Calculated properties

Ba₂FeO₃F (P4/nmm)
functional: HSE
computed Eg^dir: 3.83 eV

Li₂PbHgBr₆ (R3)
functional: HSE
computed Eg^dir: 3.13 eV
computed band gap including spin-orbit coupling: 2.81 eV
computed SOC-corrected minimum direct gap: 2.91 eV

silver titanyl phosphate (AgTiO(PO₄)) (Pna2₁)
functional: HSE
computed Eg^dir: 4.20 eV
computed band gap including spin-orbit coupling: 4.10 eV

Rb₃Na₂NpF₉ (P-3m1)
functional: HSE
computed Eg^dir: 4.18 eV

Cs3Ag2F9 (P-3m1)
functional: HSE
computed Eg^dir: 2.90 eV

Ni2Mn3O8 (Pmn21)
functional: HSE
computed Eg^dir: 3.03 eV

Ba₃Pb(SO₄)₄ (Pm)
functional: HSE
computed Eg^dir: 6.58 eV
computed band gap including spin-orbit coupling: 5.62 eV
computed SOC-corrected minimum direct gap: 5.70 eV

hexagonal ZnIn2S4 (P-3m1)
functional: HSE
computed Eg^dir: 1.05 eV
computed band gap including spin-orbit coupling: 1.01 eV
measured: ZnIn2S4 (hexagonal, P63mc): band gap = 2.4 eV (powder, UV-vis diffuse reflectance); ZnIn2S4 (phase not stated): band gap = 2.29 eV

KBa2MnCl8 (P-1)
functional: HSE
computed Eg^dir: 2.10 eV

LaRhZn₄ (F-43m)
functional: HSE
computed Eg^dir: 0.97 eV
computed band gap including spin-orbit coupling: 0.49 eV

BaSrTa₂O₇ (Immm)
functional: GW (G0W0@r2SCAN)
computed Eg^dir: 4.72 eV
Z_VBM: 0.76
Z_CBM: 0.82
computed band gap including spin-orbit coupling: 4.20 eV
computed SOC-corrected minimum direct gap: 4.68 eV

Sr₂HfS₄ (Pbam)
functional: GW (G0W0@r2SCAN)
computed Eg^dir: 2.98 eV
Z_VBM: 0.77
Z_CBM: 0.79
computed band gap including spin-orbit coupling: 2.97 eV
computed SOC-corrected minimum direct gap: 2.97 eV

Tl₂Ag(CO₃)₂ (C2/m)
functional: HSE
computed Eg^dir: 1.77 eV
computed band gap including spin-orbit coupling: 1.74 eV

Rb₂ReI₂Br₄ (I4/m)
functional: HSE
computed Eg^dir: 2.72 eV

NaAgGa2S4 (I-4)
functional: r²SCAN
computed Eg^dir: 2.28 eV

AgTcH₂Cl₈ (P-1)
functional: HSE
computed Eg^dir: 1.05 eV

K₂CaMgBi₂ (P-4m2)
functional: HSE
computed Eg^dir: 1.20 eV
computed band gap including spin-orbit coupling: 0.69 eV
computed SOC-corrected minimum direct gap: 0.69 eV

MnAl₂Te₄ (Fd-3m)
functional: HSE
computed Eg^dir: 1.21 eV
computed band gap including spin-orbit coupling: 0.83 eV

Y₂As₄O₉ (P-1)
functional: HSE
computed Eg^dir: 4.48 eV
computed band gap including spin-orbit coupling: 4.38 eV

Tl2WO4 (P-3m1)
functional: GW (G0W0@r2SCAN)
computed Eg^dir: 5.26 eV
Z_VBM: 0.78
Z_CBM: 0.83
computed band gap including spin-orbit coupling: 4.83 eV
computed SOC-corrected minimum direct gap: 5.05 eV

MgNiCl₄ (Imma)
functional: r2SCAN+U
computed Eg^dir: 3.46 eV

C₁₃H₁₄Co (Pc)
functional: r2SCAN+rVV10
computed Eg^dir: 0.85 eV

SrAg2F4 (C2/m)
functional: HSE
computed Eg^dir: 3.43 eV
computed band gap including spin-orbit coupling: 3.05 eV

matlockite-type samarium oxychloride
functional: HSE
remark: 4f levels left out
computed Eg^dir: 6.20 eV

YCuSnTe₂Se (Cmcm)
functional: HSE
computed Eg^dir: 1.78 eV
computed band gap including spin-orbit coupling: 1.27 eV
computed SOC-corrected minimum direct gap: 1.63 eV

Yb2Ti(BO3)2 (C2/m)
functional: HSE
computed Eg^dir: 1.91 eV

ZnInF5·7H2O (P-1)
functional: r2SCAN+rVV10
computed Eg^dir: 4.81 eV

cadmium sulphide (CdS) (Pm-3n)
functional: HSE
computed Eg^dir: 2.33 eV
computed band gap including spin-orbit coupling: 2.31 eV
measured: CdS (P63mc): band gap = 2.42 eV, band gap = 2.4 eV (295 K)

C₁₄H₁₅ClN₂ (P2₁)
functional: HSE
computed Eg^dir: 4.37 eV
computed band gap including spin-orbit coupling: 4.31 eV

ZnMnF₅ (C2/c)
functional: HSE
computed Eg^dir: 3.96 eV

RbK3Cl4 (Pm-3m)
functional: HSE
computed Eg^dir: 6.47 eV
computed band gap including spin-orbit coupling: 6.42 eV

C₃₆H₃₄N₄O₄ (P-1)
functional: HSE
computed Eg^dir: 2.12 eV
computed band gap including spin-orbit coupling: 2.05 eV